DFT results

GW (G0W0 from PBE) gives Li2TaVO6 (R3) (on the lattice of Li2TaNbO6) a calculated smallest direct gap of 4.196 eV.
PET-OMat-S (machine-learned potential) predicts that Al2AsP (R3m) has an elastic constant C44 of 37.82 GPa.
GGA-PBE predicts that CuPt-ordered Ga2PAs has a lattice constant a of 3.977 Å, a lattice constant c of 19.49 Å, a density of 4.578 g/cm³, a mean distance to the nearest neighbour of 2.411 Å, a shortest distance from As to its first shell of neighbours of 2.454 Å and a longest distance from As to its first shell of neighbours of 2.484 Å.
GGA-PBEsol gives LiPF4 (P-43m) (remark: doubtful) a mean electron effective mass of 1.97 electron masses.
GGA-PBE gives NaInO2 (R-3m) (at 4.5 GPa) a density of 5.703 g/cm³, a mean distance to the nearest neighbour of 2.267 Å and a mean distance from the In site to its 4 nearest neighbours of 2.218 Å.
PET-MAD-S 1.6 (machine-learned potential) predicts that a two-dimensional crystal of GeC (+1.6% uniaxial strain along a shortest lattice vector) has a lowest optical phonon at the zone centre (negative if imaginary) of 271.6 cm⁻¹.
SevenNet-0 (machine-learned potential) gives AlNbO4 (Pbcn) a lowest optical phonon at the zone centre (negative if imaginary) of 73.56 cm⁻¹.
HSE06@PBE predicts that KInP2S7 (C2) (-0.75% biaxial strain in the (001) plane) has a calculated smallest direct gap of 3.107 eV.
GGA-PBEsol gives MnFeNi6 (P4/mmm) a density of states within about 0.2 eV of the Fermi level of 0.720 states/eV per atom, a spin polarisation near the Fermi level of -42.38 % and a largest spin moment on one atom of 3.232 μB.
rSCAN gives cubic KZnF3 (+2% uniaxial strain along [001]) a mean electron effective mass of 0.46 electron masses.
GGA-PBEsol predicts that ZrWMo2N4 (P2/m) (+1% biaxial strain in the (010) plane) has a density of states within about 0.2 eV of the Fermi level of 0.451 states/eV per atom, an energy relative to the unstrained cell of 4.359 meV/atom and a mean in-plane stress, positive in tension of 6.901 GPa.
GGA-PBEsol gives Gd2SiMoO8 (I-4) (-0.75% biaxial strain in the (001) plane) a largest spin moment on one atom of 6.786 μB, an energy relative to the unstrained cell of 1.440 meV/atom and a mean in-plane stress, positive in tension of -2.333 GPa.
MS2 predicts that normal spinel MnGa2O4 has a largest spin moment on one atom of 4.317 μB. When MnGa2O4 (Fd-3m) is measured, the ordered moment is 3.6 μB (spinel, for Mn, Mn2+ on tetrahedral A sites, neutron diffraction).
r2SCAN+rVV10 gives trigonal Ge2Sb2Te5 a volume of 30.0 Å³ per atom.
GGA-PBEsol gives MgCdZn8O10 (P3m1) (-1% uniaxial strain along [1-100]) (remark: doubtful: the gap is so narrow that the bands may be inverted) a hole mass (harmonic mean over directions) of 0.728 m_e.
r²SCAN gives La3Mn5SnO14 (P321) a largest spin moment on one atom of 3.980 μB.
GGA-PBEsol predicts that wurtzite AlSb (+1% biaxial strain in the (10-10) plane) has an energy relative to the unstrained cell of 1.756 meV/atom and a mean in-plane stress, positive in tension of 1.073 GPa.
GGA-PBEsol predicts that MnP-type CrP (+0.75% biaxial strain in the (001) plane) has a volume of 11.8 Å³ per atom. As measured, unstrained CrP (Pnma) has a volume of 12.47 Å³/atom (diffraction).
HSE06@PBE predicts that B3 BeSe (+2% uniaxial strain along [110]) has a calculated smallest direct gap of 5.255 eV. When unstrained BeSe (zincblende, F-43m) is measured, the smallest direct gap is 5.5 eV (direct gap at zone centre).
GGA-PBE predicts that Mo2CoS4 (C2/m) has a volume of 15.2 Å³ per atom. In experiments on it, the volume is 15.82 Å³/atom (diffraction).
GGA-PBEsol gives HgZn5Te6 (Cm) (-2% biaxial strain in the (100) plane) a hole mass (harmonic mean over directions) of 0.161 m_e, an energy relative to the unstrained cell of 7.611 meV/atom and a mean in-plane stress, positive in tension of -2.088 GPa.
GGA-PBEsol gives Hg6PAs3 (R-3m) (remark: doubtful) a volume of 25.8 Å³ per atom.
GGA-PBEsol predicts that SiO2 (Pna21) (remark: doubtful) has a lattice constant b of 7.068 Å.
GGA-PBEsol predicts that Ge3ZrSn2O9 (P-3m1) has a mean electron effective mass of 0.45 electron masses.